DFT results

Within GGA-PBE, C2 Si1 Ti1 (#156) is found to have a Debye temperature Θ_D from the average sound velocity of 706.9 K.
A sheet of ZrSnS2Se2 was studied in DFT-LDA, where its formation energy from the elements equals -0.83 eV atom⁻¹.
Experimentally, RuP2 (Pnnm) has an optical gap of 0.8 eV (300 K, direct). marcasite-type ruthenium diphosphide was studied in AM05, where its calculated band gap equals 0.45 eV.
Within optB88-vdW, S3 Se3 Sn2 Ta1 (#156) (at 1 gigapascals) is found to have a mean atomic volume of 23.3 A^3/atom.
Within r2SCAN0, rutile iron(II) fluoride (#136) is found to have a calculated band gap of 4.67 eV.
Mo2 Ni1 (#225) was studied in GGA-PBEsol, where its formation energy from the elements equals 0.72 eV atom⁻¹.
A two-dimensional (2D) nanosheet of Cd1 O2 Sn1 was studied in r²SCAN (remark: doubtful), where its E_vac − E_CBM equals 3.71 eV.
Within GGA-PBE, In1 Mg1 Sn2 (#225) (cell parameters taken from Sn2AuIn) (remark: doubtful) is found to have an electronic DOS in a window of about ±0.2 eV centered on the Fermi energy of 0.483 states/eV per atom and an average Fermi velocity of 9.040 10⁵ m/s.
Within GGA-PBE, ordered Ge0.5Si0.5O2 (#82) is found to have a lowest q = 0 optical phonon frequency ν_opt (minus sign if imaginary) of 144.6 cm-1.
Within HSE06@PBE, Al3 As5 Ga3 Sb1 (#8) (+2% biaxial strain parallel to (001), zero out-of-plane strain) is found to have a calculated minimum direct band gap of 1.075 eV.
Within r²SCAN, O2 Pb1 Te1 Ti1 (#123) is found to have a lowest q = 0 optical phonon frequency ν_opt (minus sign if imaginary) of -440.1 cm-1.
ordered Sc0.5Al0.5N (#123) ((110)-plane biaxial strain: -1.6%) was studied in GGA-PBE, where its calculated band gap equals 0.68 eV.
Within GGA-PBE, orthorhombic nickel germanide (#62) is found to have an electronic DOS in a window of about ±0.2 eV centered on the Fermi energy of 0.274 states/eV per atom.
Within GGA-PBE, Al1 In1 N4 Sc2 (#156) is found to have a mean atomic volume of 13.9 A^3/atom.
Cr9 P5 Sr1 (#194) was studied in GGA-PBE, where its magnetic moment per atom equals 0.06 μB/atom.
Measurements on unstrained MnB2 (P6/mmm) find an ordered moment of 2.6 μB (powder, for Mn, neutron diffraction). MnB2 (P6/mmm) (-2.4% biaxial strain in the (11-20) plane) was studied in AM05 (remark: not the ground state), where its electronic DOS in a window of about ±0.2 eV centered on the Fermi energy equals 0.331 states/eV per atom, its average Fermi velocity equals 4.763 10⁵ m/s, its spin polarisation near the Fermi level equals -4.45 % and its maximum local spin moment equals 1.617 μ_B.